Computed values

Task: estimate the BEEF-vdW result for Ca3Cd2AsP3 (Cm).
Answer: cell volume per atom 23.6 Å3/atom

Task: estimate the SCAN+rVV10 result for carbon dioxide (#136) (P = 2 GPa).
Answer: cell volume per atom 11.6 Å3/atom
In experiments on CO2 (Pa-3) at ambient pressure, the volume is 14.82 Å³/atom (150 K, diffraction).

Q: What does r2SCAN+rVV10 give for WPt2Co (Cmcm) (remark: doubtful)?
A: The cell volume per atom is 14.1 Å3/atom.

Q: What does DFT-PBEsol give for Ba3Ta2O3S4 (#173)?
A: The cell volume per atom is 22.5 Å3/atom.

Q: What does HSE06+D3 give for ordered PSe1.5S0.5 (#8)?
A: The cell volume per atom is 23.4 Å3/atom.

Q: What does rVV10 give for ordered Sn0.75Ge0.25 (#122)?
A: The cell volume per atom is 27.4 Å3/atom.

Q: What does DFT-PBEsol give for ScAgHfS4 (#74) (under uniaxial strain of -2% in the [010] direction)?
A: The cell volume per atom is 21.0 Å3/atom.

Task: estimate the DFT-PBEsol result for WAl5 (R32) (+2% biaxial strain in the (10-10) plane).
Answer: cell volume per atom 15.6 Å3/atom

Task: estimate the hybrid DFT (HSE06) result for LiAg4 (#71).
Answer: cell volume per atom 17.3 Å3/atom

Q: What does BEEF-vdW give for Co2CuAl3 (#123) ((100) in-plane biaxial strain of +0.75%)?
A: The cell volume per atom is 12.3 Å3/atom.

Task: estimate the r2SCAN+D3(BJ) result for BClBrI (#11).
Answer: cell volume per atom 32.6 Å3/atom

Task: estimate the rev-vdW-DF2 result for CdAl2SnO6 (#164) ((0001) in-plane biaxial strain of -1%).
Answer: cell volume per atom 11.8 Å3/atom

Q: What does PET-OMAD-S (machine-learned potential) give for Ir2Cu3Al3 (P3m1) (+0.5% biaxial strain in the (0001) plane)?
A: The cell volume per atom is 14.2 Å3/atom.

Q: What does SevenNet-0 (machine-learned potential) give for SrAg2S2 (#141) (under uniaxial strain of -0.75% in the [100] direction)?
A: The cell volume per atom is 24.5 Å3/atom.

Q: What does DFT (r2SCAN) give for indium nitride (#194)?
A: The cell volume per atom is 13.0 Å3/atom.
Measurements on InN (P63mc) find a volume of 15.39 Å³/atom (diffraction).

Task: estimate the LAK result for hcp ruthenium (under uniaxial strain of +1.5% in the [11-20] direction).
Answer: cell volume per atom 14.2 Å3/atom
Experimentally, unstrained Ru (P63/mmc) has a volume of 13.55 Å³/atom (diffraction).

Task: estimate the DFT-PBEsol result for tetragonal silver gallium sulfide.
Answer: cell volume per atom 21.2 Å3/atom
Experimentally, it has a volume of 21.30 Å³/atom (diffraction).

Task: estimate the hybrid DFT (HSE06) result for Hf2CoPd3Ge3 (#38).
Answer: cell volume per atom 15.8 Å3/atom

Task: estimate the PET-OMat-S (machine-learned potential) result for ordered La2AgIn0.5Ga0.5 (#166).
Answer: cell volume per atom 28.7 Å3/atom

Q: What does MACE-MPA-0 (machine-learned potential) give for NbRuIr2 (#123)?
A: The cell volume per atom is 15.2 Å3/atom.

Task: estimate the DFT (r2SCAN) result for Zr2Nb3CrN6 (#156).
Answer: cell volume per atom 10.9 Å3/atom

Q: What does DFT (r2SCAN) give for CuAg5 (#65) ((001) in-plane biaxial strain of +1.5%)?
A: The cell volume per atom is 16.5 Å3/atom.

Task: estimate the PET-OMat-S (machine-learned potential) result for Sr2Pt3ZnSb4 (#115).
Answer: cell volume per atom 24.2 Å3/atom

Q: What does DFT-PBEsol give for ReSTe (#216) (under uniaxial strain of +3% in the [110] direction)?
A: The cell volume per atom is 21.3 Å3/atom.
Experiment gives unstrained ReSTe (F-43m) a volume of 21.11 Å³/atom (296 K, diffraction).

Task: estimate the MACE-MPA-0 (machine-learned potential) result for Zr3Ti3GaBi2 (#189).
Answer: cell volume per atom 20.8 Å3/atom

Q: What does DFT-PBEsol give for Sc4P2SbAsO16 (Immm) (-2.4% uniaxial strain along [010])?
A: The cell volume per atom is 10.2 Å3/atom.

Task: estimate the DFT-PBEsol result for Co3NiAl2 (#8) ((100) in-plane biaxial strain of +0.8%).
Answer: cell volume per atom 11.3 Å3/atom

Task: estimate the DFT (r2SCAN) result for Sc3Ag2 (#139).
Answer: cell volume per atom 21.1 Å3/atom

Task: estimate the hybrid DFT (HSE06) result for Hf2NiSi2 (C2/m).
Answer: cell volume per atom 15.5 Å3/atom

Task: estimate the DFT-PBEsol result for ordered Ba1.5Ca0.5LaN2 (#6) (P = 1.5 GPa).
Answer: cell volume per atom 23.9 Å3/atom

Task: estimate the DFT-PBEsol result for MnRu2Sb (Fm-3m).
Answer: cell volume per atom 14.6 Å3/atom

Q: What does LAK give for InAlS3 (#221)?
A: The cell volume per atom is 20.8 Å3/atom.